DFT results

Task: estimate the r²SCAN result for CsPbTlCl₆ (space group #149).
Answer: average electronic part of the relative permittivity 2.844 and long-wavelength refractive index n∞ averaged over polarisation directions 1.686

Task: estimate the GGA-PBEsol result for TiCu2Al (space group F-43m).
Answer: electronic density of states near the Fermi level (within about 0.2 eV) 0.578 states/eV per atom, average vF 3.311 10⁵ m/s, VRH shear modulus G 45.33 GPa, Hill-averaged Young's modulus 122.5 GPa, c11 156.1 GPa and c12 127.5 GPa

Task: estimate the HSE result for MgCd₃S₂Te₂ (space group #156).
Answer: formation energy per atom -0.8 eV/atom

Q: What does LAK give for Sr₂CaInO (space group #123)?
A: The V/N is 27 A^3/atom.

Task: estimate the evGW0@PBEsol result for NaTlZnS₂ (space group #12).
Answer: theoretical minimum direct energy gap 2.552 eV

Q: What does GGA-PBEsol give for CoPtF6 (space group R-3) (+1.6% biaxial strain in the (10-10) plane) (remark: doubtful: two programs disagree under PBEsol)?
A: The theoretical E_gap is 0.3 eV.

Q: What does GGA-PBEsol give for GdMnCo₄ (space group #216) (remark: not the ground state)?
A: The V/N is 13 A^3/atom.

Task: estimate the PET-OMat-S (machine-learned potential) result for Zn₆S₃Se₂Te (space group #115).
Answer: formation energy per atom -0.7 eV/atom

Task: estimate the HSE result for MgCd3Te4 (space group P3m1) (on the lattice of MgZn3Te4).
Answer: theoretical E_gap 2.3 eV

Q: What does GGA-PBEsol give for LiFeF4 (space group Cmmm) (remark: doubtful)?
A: The mh* (harmonic average over directions) is 1.701 m_e.

Q: What does r2SCAN+rVV10 give for ZnSiN₂ (space group #160)?
A: The CBM effective mass is 0.26 m_e.

Q: What does TPSS give for Heusler MgNi₂In (space group #225)?
A: The formation energy per atom is -0.2 eV/atom.

Q: What does HSE give for CaNiCuSi (space group P63mc)?
A: The theoretical E_gap is 0.0 eV.

Q: What does PET-OMAD-S (machine-learned potential) give for YScCTe (space group #187)?
A: The formation energy per atom is -0.9 eV/atom.

Q: What does r²SCAN give for Pt₅Sn (space group #2)?
A: The electronic density of states near the Fermi level (within about 0.4 eV) is 0.748 states/eV per atom.

Q: What does PET-MAD-S 1.6 (machine-learned potential) give for LiCu₃TiTe₄ (space group #215) (+3% equibiaxial strain in (111))?
A: The strain-induced change in total energy is 8.304 meV per atom and the direction-averaged in-plane stress σip (positive for tension) is 1.807 GPa.

Q: What does mBEEF give for TiVSn₂O₈ (space group #71) (remark: doubtful)?
A: The CBM effective mass is 4.39 m_e.

Task: estimate the r²SCAN result for Ge₅Si (space group #119) (+0.8% equibiaxial strain in (001)).
Answer: V/N 23 A^3/atom

Q: What does GGA-PBEsol give for AlB₃P₄ (space group #160)?
A: The V/N is 13 A^3/atom.

Q: What does GGA-PBEsol give for Ag2Ga2GeO6 (space group C2/m) (at 6 GPa)?
A: The lattice parameter a is 5.017 Å, the b is 8.694 Å, the unit cell dimension c is 6.083 Å, the D_calc is 6.600 g/cm^3, the mean NN distance is 1.938 Å and the shortest Ga–neighbor distance in the first coordination shell is 1.955 Å.

Q: What does PET-OMAD-S (machine-learned potential) give for Hg₂Zn₄SeTe₅ (space group #156)?
A: The c44 is 16.25 GPa, the Poisson's ratio from the Hill-averaged bulk and shear moduli is 0.327, the longitudinal wave velocity of the polycrystalline aggregate is 3.282 km/s, the transverse wave speed cT in a polycrystalline solid is 1.665 km/s and the Debye temperature (elastic) is 180.6 K.

Q: What does GGA-PBEsol give for Al5C3N (space group P63mc) (+1.5% biaxial strain in the (10-10) plane)?
A: The V/N is 12 A^3/atom.
In experiments on unstrained Al5C3N (P63mc), the volume is 11.22 Å³/atom (diffraction).

Q: What does AM05 give for InPS (space group #11) (remark: doubtful: it includes the strain energy of another functional's geometry)?
A: The formation energy per atom is -0.2 eV/atom.

Q: What does GGA-PBEsol give for LaScP2 (space group P4/mmm)?
A: The D_calc is 4.483 g/cm^3, the mean NN distance is 2.818 Å, the lattice parameter a is 4.019 Å, the unit cell dimension c is 5.636 Å and the average nearest-neighbor distance at the 6-coordinate Sc site is 2.834 Å.

Task: estimate the DFT-LDA result for ScZr₂ (space group #139).
Answer: electronic density of states near the Fermi level (within about 0.2 eV) 1.635 states/eV per atom

Q: What does r²SCAN give for CaAgSb (space group #186)?
A: The formation energy per atom is -0.8 eV/atom.

Task: estimate the PET-OMat-S (machine-learned potential) result for CoAu₂AgIn (space group #156).
Answer: VRH shear modulus G 15.56 GPa, Hill-averaged Young's modulus 44.14 GPa, c11 114.7 GPa, c12 93.60 GPa, c13 64.01 GPa and c33 135.7 GPa

Q: What does r²SCAN give for SnGe (space group F-43m) (-1.5% biaxial strain in the (110) plane)?
A: The V/N is 28 A^3/atom.

Q: What does GGA-PBEsol give for BaNbNO₂ (space group #99)?
A: The highest Γ-point phonon frequency of the simulation cell is 905.8 cm-1.

Q: What does r²SCAN give for V4GaSn (space group P4/mmm)?
A: The softest optical mode frequency at q = 0 (negative if unstable) is 118.8 cm-1.

Task: estimate the GGA-PBEsol result for Ca₂CdTeO₆ (space group #225).
Answer: softest optical mode frequency at q = 0 (negative if unstable) -244.7 cm-1, average electronic part of the relative permittivity 4.232, long-wavelength refractive index n∞ averaged over polarisation directions 2.057 and Δn (ne − no) 0.000

Task: estimate the GGA-PBEsol result for C11b Ti₂Pd.
Answer: lattice parameter a 3.085 Å, unit cell dimension c 9.780 Å, D_calc 7.213 g/cm^3 and mean NN distance 2.709 Å
When Ti2Pd (I4/mmm) is measured, a = 3.09, c = 10.054 Å (diffraction).